{"formula": "Ag₃Y₆Al₂In", "sg": "Immm", "xc": "HSE12s", "volume [Å³ per atom]": 24.8}
{"formula": "ordered In₀.₁₂₅Ga₀.₃₇₅Al₀.₅Sb", "sg": "R3m", "xc": "BLYP", "remark": "doubtful: it includes the strain energy of another functional's geometry", "formation energy [eV per atom]": -0.26}
{"formula": "Sc₂ZnIn", "sg": "P4/mmm", "case": "+2.25% [100]/[001] shear strain", "xc": "LDA", "density of states within about 0.2 eV of the Fermi level [states/eV per atom]": 0.755, "mean Fermi velocity [10⁵ m/s]": 2.662, "energy relative to the unstrained cell [meV/atom]": 2.404, "shear stress [GPa]": 1.787}
{"formula": "LiHf₄InC₂", "sg": "P6̄m2", "xc": "GGA-PBEsol", "elastic constant C33 [GPa]": 134.3, "elastic constant C44 [GPa]": 23.32, "Poisson's ratio (Hill average)": 0.254, "longitudinal speed of sound in a polycrystal [km/s]": 3.959, "transverse speed of sound in a polycrystal [km/s]": 2.274, "elastic Debye temperature [K]": 289.6}
{"formula": "Sr₂Cu", "sg": "I4/mcm", "xc": "GGA-PBEsol", "remark": "without LO-TO splitting", "highest zone-center phonon [cm⁻¹]": 128}
{"formula": "Sc₂Se₂Te", "sg": "Immm", "xc": "GGA-PBEsol", "transverse speed of sound in a polycrystal [km/s]": 2.488, "elastic Debye temperature [K]": 277.4}
{"formula": "FePtRhGe", "sg": "F4̄3m", "xc": "r²SCAN", "remark": "without LO-TO splitting", "highest zone-center phonon [cm⁻¹]": 205}
{"formula": "Hf₂Zr₂O", "sg": "P4/mmm", "xc": "BEEF-vdW", "formation energy [eV per atom]": -1.08}
{"formula": "ZnV₄GaC₂", "sg": "P6̄m2", "xc": "r2SCAN+SOC", "density of states within about 0.2 eV of the Fermi level [states/eV per atom]": 0.510}
{"formula": "Pb₂MgSnSe₄", "sg": "P2/m", "xc": "PET-OMAD-S (machine-learned potential)", "formation energy [eV per atom]": -0.66}
{"formula": "CuI", "sg": "F4̄3m", "case": "fixed CuAt cell", "xc": "HSE", "calculated smallest direct gap [eV]": 2.430, "experimental value": "unstrained CuI (F-43m): band gap 2.95 eV"}
{"formula": "AgInGeTeS3", "sg": "P1", "xc": "r²SCAN", "hole mass (harmonic mean over directions) [m_e]": 1.011, "shear modulus (Hill average) [GPa]": 13.75, "Young's modulus (Hill average) [GPa]": 36.14, "highest zone-centre vibration of the computed cell [cm⁻¹]": 372.8, "energy of mixing from AgInGeS4 and AgInGeTe4 in the I-4 structure [meV/atom]": 14.14, "Poisson's ratio (Hill average)": 0.314}
{"formula": "Ba2SrAg", "sg": "P4/mmm", "xc": "GGA-PBEsol", "elastic Debye temperature [K]": 136.7}
{"formula": "CuNiGaAl", "sg": "P4mm", "xc": "SevenNet-l3i5 (machine-learned potential)", "remark": "doubtful: it relaxed to a cell whose proportions differ from the given one's by over 8%", "bulk modulus [GPa]": 134}
{"formula": "CaMoN₂", "sg": "P6₃/mmc", "xc": "optPBE-vdW", "remark": "doubtful: the gap is so narrow that the bands may be crossed or inverted", "calculated band gap [eV]": 0.09}
{"formula": "Y₃GaSe₂", "sg": "C2/m", "xc": "PET-MAD-S 1.6 (machine-learned potential)", "volume [Å³ per atom]": 25.0}